Computed values

PdNiSn4 (space group P4/mmm); DFT-r2SCAN; average volume per atom: 21.5 Å3/atom
RbIF (space group #139); r²SCAN+SOC; average volume per atom: 30.5 Å3/atom
Ga2AgNaS4 (space group #121); DFT-r2SCAN; average volume per atom: 22.1 Å3/atom
Mg2SiGeO6 (space group #12); DFT-HSE06; average volume per atom: 8.6 Å3/atom
Cu2NiLa (space group #160); r²SCAN+rVV10; average volume per atom: 17.7 Å3/atom
Al3In3NP5 (space group #156); r²SCANh; average volume per atom: 21.2 Å3/atom
Au2K2ICl3 (space group #8); DFT-r2SCAN; average volume per atom: 36.2 Å3/atom
In5GaP6 (space group C222); DFT-PBEsol; average volume per atom: 24.4 Å3/atom
NiHfAs (space group #194); HSE12s; average volume per atom: 15.5 Å3/atom
SrMg2AsP (space group P3m1), 3 + 3 superlattice; DFT-r2SCAN; average volume per atom: 24.1 Å3/atom
Nb4N5 (space group #87), -0.8% biaxial strain in the (001) plane; DFT-HSE06; average volume per atom: 10.9 Å3/atom; vs measured: unstrained Nb4N5 (I4/m): volume = 11.28 Å³/atom (diffraction)
Sb2SSeTe (space group #11); DFT (LDA); average volume per atom: 27.2 Å3/atom
Cu2Lu2Sr2Se3S3 (space group #8); DFT-r2SCAN; average volume per atom: 22.4 Å3/atom
CaO3 (space group #41); SevenNet-0 (machine-learned potential); average volume per atom: 12.9 Å3/atom
Y3MgSi2 (space group #123); PET-OMAD-S (machine-learned potential); average volume per atom: 22.6 Å3/atom
ZnCd3Ca2O6 (space group #5); BLYP; average volume per atom: 20.4 Å3/atom